Computed values

We ran the Hubbard-I limit (on PBEsol, with multiplets scaled to measurement) on BiEuGeO6 (P312) and found that its charge-transfer energy from the filled bands to the 4f shell is 3.2 eV and its valence of the lanthanide in the Hubbard-I limit is 3. When layered perovskite Eu2Na2O10Ti3 is calculated with the Hubbard-I limit (on PBEsol, with multiplets scaled to measurement), the charge-transfer energy from the filled bands to the 4f shell is 2.1 eV and the valence of the lanthanide in the Hubbard-I limit is 3. We ran the Hubbard-I limit (on PBEsol, with multiplets scaled to measurement) on AlEuLi2O4 (I-42m) and found that its charge-transfer energy from the filled bands to the 4f shell is 3.1 eV and its valence of the lanthanide in the Hubbard-I limit is 3. We ran the Hubbard-I limit (on PBEsol, with multiplets scaled to measurement) on EuNaO2 (R-3m) and found that its charge-transfer energy from the filled bands to the 4f shell is 3.3 eV and its valence of the lanthanide in the Hubbard-I limit is 3. We ran the Hubbard-I limit (on PBEsol, with multiplets scaled to measurement) on EuO2Rb (R-3m) and found that its charge-transfer energy from the filled bands to the 4f shell is 3.15 eV and its valence of the lanthanide in the Hubbard-I limit is 3. We ran the Hubbard-I limit (on PBEsol, with multiplets scaled to measurement) on KMg2O4Yb (P4/mmm) and found that its charge-transfer energy from the filled bands to the 4f shell is 3.4 eV and its valence of the lanthanide in the Hubbard-I limit is 3. When BEuLi2O4 (I-42m) is calculated with the Hubbard-I limit (on PBEsol, with multiplets scaled to measurement), the charge-transfer energy from the filled bands to the 4f shell is 2.8 eV and the valence of the lanthanide in the Hubbard-I limit is 3. We ran the Hubbard-I limit (on PBEsol, with multiplets scaled to measurement) on scheelite europium(III) arsenate and found that its charge-transfer energy from the filled bands to the 4f shell is 3.3 eV and its valence of the lanthanide in the Hubbard-I limit is 3. When Bi3Br4EuO4 (P4mm) is calculated with the Hubbard-I limit (on PBEsol, with multiplets scaled to measurement), the charge-transfer energy from the filled bands to the 4f shell is 2.5 eV and the valence of the lanthanide in the Hubbard-I limit is 3. We ran the Hubbard-I limit (on PBEsol, with multiplets scaled to measurement) on EuHfO6Sb (P312) and found that its charge-transfer energy from the filled bands to the 4f shell is 3.2 eV and its valence of the lanthanide in the Hubbard-I limit is 3. When EuO3Sc (R3c) is calculated with the Hubbard-I limit (on PBEsol, with multiplets scaled to measurement), the charge-transfer energy from the filled bands to the 4f shell is 3.2 eV and the valence of the lanthanide in the Hubbard-I limit is 3. We ran the Hubbard-I limit (on PBEsol, with multiplets scaled to measurement) on calcite-type ytterbium orthoborate and found that its charge-transfer energy from the filled bands to the 4f shell is 4.0 eV and its valence of the lanthanide in the Hubbard-I limit is 3. When ytterbium oxide chloride (P213) is calculated with the Hubbard-I limit (on PBEsol, with multiplets scaled to measurement), the charge-transfer energy from the filled bands to the 4f shell is 3.8 eV and the valence of the lanthanide in the Hubbard-I limit is 3. We ran the Hubbard-I limit (on PBEsol, with multiplets scaled to measurement) on EuNaO5S (Cmme) and found that its charge-transfer energy from the filled bands to the 4f shell is 2.9 eV and its valence of the lanthanide in the Hubbard-I limit is 3. We ran the Hubbard-I limit (on PBEsol, with multiplets scaled to measurement) on EuO4Sb (P2/c) and found that its charge-transfer energy from the filled bands to the 4f shell is 3.45 eV and its valence of the lanthanide in the Hubbard-I limit is 3. When ytterbium oxysulfide (P-3m1) is calculated with the Hubbard-I limit (on PBEsol, with multiplets scaled to measurement), the charge-transfer energy from the filled bands to the 4f shell is 3.6 eV and the valence of the lanthanide in the Hubbard-I limit is 3. When EuH2IO2 (P21/m) is calculated with the Hubbard-I limit (on PBEsol, with multiplets scaled to measurement), the charge-transfer energy from the filled bands to the 4f shell is 2.2 eV and the valence of the lanthanide in the Hubbard-I limit is 3. When Yb2CH2 (P-3m1) is calculated with the Hubbard-I limit (on PBEsol, with multiplets scaled to measurement), the charge-transfer energy from the filled bands to the 4f shell is 2.1 eV and the valence of the lanthanide in the Hubbard-I limit is 3. We ran the Hubbard-I limit (on PBEsol, with multiplets scaled to measurement) on B-type europium sesquioxide and found that its charge-transfer energy from the filled bands to the 4f shell is 3.3 eV and its valence of the lanthanide in the Hubbard-I limit is 3. When thortveitite-type YbDS is calculated with the Hubbard-I limit (on PBEsol, with multiplets scaled to measurement), the charge-transfer energy from the filled bands to the 4f shell is 4.3 eV and the valence of the lanthanide in the Hubbard-I limit is 3. When BeEuO5Sb (C2/c) is calculated with the Hubbard-I limit (on PBEsol, with multiplets scaled to measurement), the charge-transfer energy from the filled bands to the 4f shell is 3.24 eV and the valence of the lanthanide in the Hubbard-I limit is 3. We ran the Hubbard-I limit (on PBEsol, with multiplets scaled to measurement) on EuLiO2 (P21/c) and found that its charge-transfer energy from the filled bands to the 4f shell is 3.33 eV and its valence of the lanthanide in the Hubbard-I limit is 3. When Ba2BiEuO6 (R-3) is calculated with the Hubbard-I limit (on PBEsol, with multiplets scaled to measurement), the charge-transfer energy from the filled bands to the 4f shell is 3.4 eV and the valence of the lanthanide in the Hubbard-I limit is 3. We ran the Hubbard-I limit (on PBEsol, with multiplets scaled to measurement) on Eu2Na2O5Zn (P3m1) and found that its charge-transfer energy from the filled bands to the 4f shell is 3.29 eV and its valence of the lanthanide in the Hubbard-I limit is 3.